DFT results

## stishovite (SiO2) (No. 136)
HSE06 results
calculated widest gap near the Fermi level: 7.794 eV
calculated gap between filled and empty levels: 7.794 eV
experiment: optical gap = 8.75 eV (single crystal, 290 K, optical absorption threshold)

## Si3C(11-20) surface (No. 160), 4.9 Å film
PBEsol results
density of states within about 0.2 eV of the Fermi level: 0.356 states/eV per atom

## HfNbCrN3 (No. 156)
PBE results
remark: doubtful
density of states within about 0.4 eV of the Fermi level: 0.295 states/eV per atom

## Zn2SeTe (P3m1)
LDA results
remark: without LO-TO splitting
highest zone-center phonon: 221 cm-1

## SnCSi (No. 156), substitutional antimony on the tin site (4-fold site), 1 in 8
TPSS results
remark: doubtful: it includes the strain energy of another functional's geometry
substitution energy: 1.33 eV

## NaCl-type ZrAs
LDA results
lattice constant a: 5.370 Å
experiment: a = 5.434 Å (B1)

## rock salt BaSe(001) surface (No. 225), 6.6 Å film
HSE06@PBE results
calculated smallest direct gap: 2.970 eV
experiment: bulk BaSe (NaCl structure, Fm-3m): smallest direct gap = 3.66 eV (2 K, at X)

## Si2CGe (No. 8), substitutional arsenic on the germanium site (site 3 of 4), 1 in 8
r²SCAN results
density of states within about 0.4 eV of the Fermi level: 0.127 states/eV per atom

## Al3PAsSb (No. 156), substitutional selenium on the phosphorus site, 1 in 4
PBE0 results
calculated widest gap near the Fermi level: 0.802 eV
calculated gap between filled and empty levels: 0.000 eV

## TaW2MoN4 (P3m1), neutral W-on-Mo antisite, 32-atom cell
revPBE results
density of states within about 0.4 eV of the Fermi level: 0.346 states/eV per atom

## HfTaSe3Te (No. 6), substitutional chlorine on the selenium site (site 4 of 6), 1 in 12
r2SCAN+D3(BJ) results
density of states within about 0.4 eV of the Fermi level: 0.434 states/eV per atom

## HfZrWMo3 (No. 160), neutral molybdenum monovacancy, 24-atom cell, from the pure elements
r²SCAN results
remark: doubtful: it includes the strain energy of another functional's geometry
formation energy: 3.58 eV